GeSi₇ (space group I4̄2m), +1% biaxial strain in the (001) plane
functional: DFT (r2SCAN)
unit-cell edge length a: 5.520 Å
lattice constant c: 10.85 Å
mass per unit volume: 2.705 g/cm^3
average distance from each atom to its closest neighbor: 2.369 Å
minimum first-shell coordination distance d_min of Ge: 2.407 Å
maximum first-shell Ge–neighbour separation r_max: 2.407 Å

YPtSb (space group F-43m)
functional: DFT (r2SCAN)
unit-cell edge length a: 6.585 Å
mass per unit volume: 9.440 g/cm^3
average distance from each atom to its closest neighbor: 2.851 Å
minimum first-shell coordination distance d_min of Y: 2.851 Å
maximum first-shell Y–neighbour separation r_max: 2.851 Å
experimental value: a = 6.538 Å (polycrystal, powder X-ray diffraction at room temperature)

rock-salt SnTe
functional: DFT-PBEsol
unit-cell edge length a: 6.267 Å
mass per unit volume: 6.646 g/cm^3
average distance from each atom to its closest neighbor: 3.134 Å
avg. distance from Sn to its 6 NNs: 3.134 Å
experimental value: a = 6.303 Å (rock salt, 300 K), density 6.5 g/cm³

Y₃PdIn₂Al₃ (space group P6̄2m)
functional: DFT (r2SCAN)
unit-cell edge length a: 7.170 Å
lattice constant c: 4.429 Å
mass per unit volume: 5.757 g/cm^3
average distance from each atom to its closest neighbor: 2.823 Å

GaAlS₃ (space group R32)
functional: DFT (r2SCAN)
unit-cell edge length a: 6.091 Å
lattice constant c: 16.51 Å
mass per unit volume: 3.624 g/cm^3
average distance from each atom to its closest neighbor: 2.384 Å

HfW₂C₂ (space group C2/m)
functional: DFT-PBEsol
unit-cell edge length a: 5.337 Å
cell parameter along the b axis: 3.078 Å
lattice constant c: 7.612 Å
mass per unit volume: 15.59 g/cm^3
average distance from each atom to its closest neighbor: 2.147 Å
avg. distance from Hf to its 6 NNs: 2.273 Å

CdS (space group P4₂/mnm)
functional: DFT (r2SCAN)
unit-cell edge length a: 7.129 Å
lattice constant c: 4.197 Å
mass per unit volume: 4.500 g/cm^3
average distance from each atom to its closest neighbor: 2.516 Å
minimum first-shell coordination distance d_min of S: 2.516 Å
maximum first-shell S–neighbour separation r_max: 2.584 Å
experimental value: CdS (wurtzite, zincblende): density 4.82 g/cm³ (300 K)

Mg6SeS5 (space group P-62m)
functional: hybrid DFT (HSE06)
unit-cell edge length a: 6.365 Å
lattice constant c: 6.184 Å
mass per unit volume: 2.947 g/cm^3
average distance from each atom to its closest neighbor: 2.587 Å